According to TASK, GeSiAs (R-3m) has a calculated energy band gap of 0.46 eV.
According to r²SCAN, for the best-conducting or the mean polarisation, Ni2USi2 (I4/mmm) (remark: above a zero of ε1 at 0.63 eV that is too damped to count) has a lowest plasmon resonance energy (max-conductivity or avg. polarization) of 17.44 eV.
According to r²SCAN, with independent particles, AlB2-type ZrB2 (P6/mmm) has an imaginary part of the film's refractive index at 248 nm of 1.96 and a thin-film refractive index (n) at λ = 248 nm of 2.16.
According to GGA-PBEsol, Cd4TlO5 (I4/m) has a mass per unit volume of 9.05 g/cm³, a signed distance to the hull of all other phases (positive above) of 33 meV atom⁻¹ and a Fermi-level density of states of 0.08 per eV per atom.
Experimentally, AlGaO3 (alloy, R-3c) has a band gap of 6.45 eV (film, XPS energy-loss onset). According to DD-RSH-CAM with spin-orbit coupling, AlGaO3 (I-4m2) has a calculated energy band gap of 6.59 eV.
According to r²SCAN, GaSbO4 (Cmmm) has a cell volume per atom of 10.8 Å³/atom.
According to r²SCAN, Cu2Ge (Pnma) has a calculated energy band gap of 0.00 eV.
At the Boltzmann equation in PET-MAD, on a structure that the potential relaxed and DFT didn't level, PdNiO2 (Pmmm) (temperature: 300) (remark: without scattering by electrons) shows a direction-averaged lattice thermal conductivity at 300 K from the phonon BTE with a machine-learning interatomic potential of 108.87 W/m-K, a phonon thermal conductivity in the direction of highest conductivity at 300 K from Boltzmann transport calculations with an ML potential of 128.54 W/m-K, a smallest eigenvalue of κ_lat (ML potential, phonon BTE, T = 300 K) of 98.96 W/m-K, a max/min LTC anisotropy at 300 K (MLIP-BTE) of 1.30, an orientation-averaged phonon thermal conductivity at 300 K excluding phonon-isotope scattering (BTE with MLIP force constants) of 125.83 W/m-K and a lattice contribution to the a-axis thermal conductivity at 300 K (MLFF + BTE) of 128.54 W/m-K.
At the r²SCAN+D4 level, Pt5Te6 (R-3m) shows a K0 of 62 GPa.
At the r²SCAN+rVV10 level, RuZrRhTmTe2 (R3m) (remark: 4f moments left out) shows a net magnetization of 0.00 μ_B/atom.
At the Boltzmann equation in r²SCAN+U level, TmCuO2 (R-3m) (temperature: 300) shows a mean phonon thermal conductivity κph at 300 K calculated using r2SCAN with a Hubbard U correction of 23.4 W/m-K, a lowest directional κL at 300 K (r2SCAN+U, phonon BTE) of 21.86 W/m-K, a ratio of maximum to minimum directional lattice thermal conductivity at 300 K from the Boltzmann transport equation with r2SCAN+U of 1.21, an average phonon linewidth-to-frequency ratio at 300 K from the Boltzmann transport equation with r2SCAN+U of 1.31 % and a coherence fraction κC/κL at 300 K (r2SCAN+U, BTE) of 0.40 %.
Measurements on PtSb2 (Pa-3) find a volume of 22.28 Å³/atom (diffraction). At the r²SCAN+rVV10 level, geversite (PtSb2) shows a cell volume per atom of 22.7 Å³/atom.
At the r²SCAN+rVV10 level, a CrAlFeCoTb4O12(11-2) slab (P-1) shows a surface formation energy of 1.84 J/m^2.
At the r²SCAN+rVV10 level, NiAs-type BeTe (P63/mmc) shows an enthalpy of formation of 0.08 eV per atom.
According to B3LYP, ZrNa2S3 (C2/m) has a calculated energy band gap of 3.18 eV.
At the r²SCAN level, NaSn6As7 (R-3) shows a G of 40 GPa and an E-modulus of 98 GPa.